DFT results

Fe2Sr3O8 (C2/m) was studied in DFT (r2SCAN), where its theoretical smallest direct band-gap energy Eg,dir equals 0.54 eV.
LuNiO3 (lutetium nickelate) (P21/c) was studied in r2SCAN+U, where its theoretical smallest direct band-gap energy Eg,dir equals 0.56 eV.
Within r2SCAN+rVV10, C4H8CaO10P2 (P2/c) is found to have a theoretical smallest direct band-gap energy Eg,dir of 5.66 eV.
Within r2SCAN+U+rVV10, V3SCl7 (Cm) is found to have a theoretical smallest direct band-gap energy Eg,dir of 1.26 eV.
Within r2SCAN+rVV10, AgHg2AlTe4 (I-42m) is found to have a theoretical smallest direct band-gap energy Eg,dir of 0.54 eV and a theoretical Eg (with SOC) of 0.33 eV.
Within hybrid DFT (HSE06), a random alloy of Ag3As0.25P0.75O4 (P-43n) (remark: The cell didn't keep the structure that is given, since the atoms of one kind of site moved 0.28 Å together, so its values are those of a distorted form) is found to have a theoretical smallest direct band-gap energy Eg,dir of 2.02 eV.
Within r2SCAN+rVV10, Bi4Te3Se3 (Cm) is found to have a theoretical smallest direct band-gap energy Eg,dir of 0.48 eV and a theoretical Eg (with SOC) of 0.18 eV.
Within hybrid DFT (HSE06), the random-alloy phase of Cr0.381Mo0.619Si2 (P6222) is found to have a theoretical smallest direct band-gap energy Eg,dir of 1.39 eV and a theoretical band gap bowing parameter of -0.53 eV.
Tl4LaF7 (C2/m) was studied in r2SCAN+rVV10, where its theoretical smallest direct band-gap energy Eg,dir equals 3.30 eV and its theoretical Eg (with SOC) equals 2.83 eV.
FeSr2BaO5 (Immm) was studied in DFT (r2SCAN), where its theoretical smallest direct band-gap energy Eg,dir equals 0.74 eV.
C5H7AgO2 (P21/c) was studied in r2SCAN+rVV10, where its theoretical smallest direct band-gap energy Eg,dir equals 2.84 eV.
SnTiO4 (Cmmm) was studied in DFT (r2SCAN), where its theoretical smallest direct band-gap energy Eg,dir equals 2.21 eV and its theoretical Eg (with SOC) equals 2.21 eV.
Within r2SCAN+rVV10, Eu(NO3)(OH)2 (P21) is found to have a theoretical smallest direct band-gap energy Eg,dir of 0.63 eV.
Within DFT (r2SCAN), GaF3 (gallium fluoride) (R-3c) is found to have a theoretical smallest direct band-gap energy Eg,dir of 6.24 eV. Experiment gives it a band gap of 9.6 eV (rhombohedral).
Within r2SCAN+U, double perovskite WCoBa2O6 is found to have a theoretical smallest direct band-gap energy Eg,dir of 2.93 eV and a theoretical Eg (with SOC) of 2.70 eV. When it is measured, the band gap is 2.46 eV (powder, diffuse reflectance).
Within r2SCAN+rVV10, Mg2Sn2As3P (C2) is found to have a theoretical smallest direct band-gap energy Eg,dir of 1.18 eV and a theoretical Eg (with SOC) of 1.13 eV.
Within r2SCAN+rVV10, CaSb2F12 (C2) is found to have a theoretical smallest direct band-gap energy Eg,dir of 5.80 eV and a theoretical Eg (with SOC) of 5.72 eV.
TaTlOBr2Cl2 (C2) was studied in r2SCAN+rVV10, where its theoretical smallest direct band-gap energy Eg,dir equals 2.53 eV and its theoretical Eg (with SOC) equals 2.07 eV.
vanadium dioxide(M2) (C2/m) was studied in r2SCAN+U, where its theoretical smallest direct band-gap energy Eg,dir equals 0.72 eV.
Within r2SCAN+rVV10, Li3VO4·8H2O (P1) is found to have a theoretical smallest direct band-gap energy Eg,dir of 4.51 eV.
RuBi2O6 (C2/m) was studied in DFT (r2SCAN), where its theoretical smallest direct band-gap energy Eg,dir equals 0.40 eV and its theoretical Eg (with SOC) equals 0.38 eV.
MoBi2O6 (Cmce) was studied in DFT (r2SCAN), where its theoretical smallest direct band-gap energy Eg,dir equals 0.62 eV and its theoretical Eg (with SOC) equals 0.48 eV. As measured, MoBi2O6 (aurivillius, Pca21) has a band gap of 2.7 eV.
Within DFT (r2SCAN), Mg4ZnO5 (C2/m) is found to have a theoretical smallest direct band-gap energy Eg,dir of 4.76 eV.
LaSbO4 (lanthanum orthoantimonate) (P21/c) was studied in DFT (r2SCAN), where its theoretical smallest direct band-gap energy Eg,dir equals 3.89 eV and its theoretical Eg (with SOC) equals 3.88 eV.